Simulation summary

ScPb2TaO6 (space group P4/mmm) / PBEsol / mass per unit volume: 9.197 g/cm³ / mean nearest-neighbour distance: 2.137 Å / unit-cell edge length a: 4.038 Å / length of lattice vector c: 8.155 Å / avg. NN distance at the Ta site (6 neighbors): 2.000 Å
TiSi2O6 (space group C2), at 10 GPa / HSE06 / computed Eg^dir: 6.276 eV
ScAlBi2 (space group R3m) / PET-OMat-S (machine-learned potential) / c44: 2.29 GPa / Poisson's ratio (Hill): 0.414
ordered Zr0.5Ti0.5O2 (space group P-4m2), under 2.5 GPa pressure / PBE (remark: doubtful) / harmonic mean of the directional hole effective masses: 1.176 m0
GaAl2N3 (space group Immm), -0.8% uniaxial strain along [100] / PBEsol / harmonic mean of the directional hole effective masses: 0.703 m0 / E(ε) − E(0): 0.895 meV atom⁻¹ / uniaxial tensile stress (negative in compression): -4.015 GPa
GeSi3C3Sn (space group Pm), [001] axis strained by +1.5%, remaining dimensions unchanged / PBE / mean density of states in a window of roughly ±0.4 eV centred on EF: 0.129 states/eV per atom / E(ε) − E(0): 2.531 meV atom⁻¹ / uniaxial tensile stress (negative in compression): 3.949 GPa
WMoS4 (space group P-6m2), +1.2% uniaxial strain along [11-20] / PET-OMAD-S+D3(BJ) (machine-learned potential) / V/N: 16.5 Å³/atom
8H-SiC (space group P63mc), -3% uniaxial strain along [0001] / PET-OMAD-S (machine-learned potential) / E(ε) − E(0): 15.29 meV atom⁻¹ / uniaxial tensile stress (negative in compression): -15.84 GPa
GaYBN3 (space group P3m1) / r2SCAN / harmonic mean of the directional hole effective masses: 0.603 m0
ZrNbN2 (space group P4/mmm), under biaxial strain of -1.5% in the (001) plane / PBE / mean density of states in a window of roughly ±0.2 eV centred on EF: 0.407 states/eV per atom / mean carrier speed at the Fermi energy: 8.927 10⁵ m/s
TaNbO5 (space group Pmn2_1), under biaxial strain of -1.5% in the (010) plane / PBEsol / E(ε) − E(0): 9.377 meV atom⁻¹ / ⟨σ∥⟩ (tension positive): -6.864 GPa
ordered Mg0.375Zn0.625O (space group Pm), Pm-ordered, unlike-pair fraction 46% / rigid-ion Morse (force field) / V/N: 11.8 Å³/atom
InAlMgO4 (space group R3m), +3% shear strain between [11-20] and [0001] / HSE06+D4 / computed energy gap: 4.02 eV
ordered HgS0.5Se0.5 (space group R-3m) / LDA / ΔEf: -0.16 eV atom⁻¹
WMoSTe3 (space group P3m1) / GW (G₀W₀@PBE) / computed Eg^dir: 1.028 eV
Zr3TiPt4Si4 (space group Pm), +1% biaxial strain in the (001) plane / PBEsol (remark: doubtful: the average over energy may be far from the value at the Fermi level itself, and can even change the other way) / mean density of states in a window of roughly ±0.4 eV centred on EF: 0.349 states/eV per atom
ScTaCl8 (space group P2), +6.75% shear strain between [010] and [100] / r2SCANh / computed Eg^dir: 3.125 eV
NaSnN (space group P6_3mc) / PET-MAD-S 1.6 (machine-learned potential) / VRH shear modulus G: 46.55 GPa / VRH-averaged elastic modulus E: 108.0 GPa / c11: 161.0 GPa / c12: 46.99 GPa / c13: 18.29 GPa / c33: 57.20 GPa
NaLiS2 (space group P3m1) / LDA (remark: doubtful: it includes the strain energy of another functional's geometry) / ΔEf: -1.02 eV atom⁻¹
Mg3Y2As4 (space group P-43m), -0.75% biaxial strain in the (001) plane / mBJ / harmonic mean of the directional hole effective masses: 0.598 m0
TaSrSe2 (space group P-6m2) / PBEsol (remark: doubtful) / free-carrier plasma energy in the c direction: 0.746 eV / (ρλ)_c: 274.1 10⁻¹⁶ Ω m²
YGa3 (space group Pm-3m) / LDA / V/N: 18.0 Å³/atom
YGa2 (space group P6/mmm) / PBEsol (remark: doubtful) / unit-cell edge length a: 4.165 Å / length of lattice vector c: 4.034 Å / avg. NN distance at the Ga site (3 neighbors): 2.405 Å; vs expt.: a = 4.217, c = 4.111 Å (diffraction)
BiGaO3 (space group Pm-3m) / r2SCAN / bulk elastic modulus: 202 GPa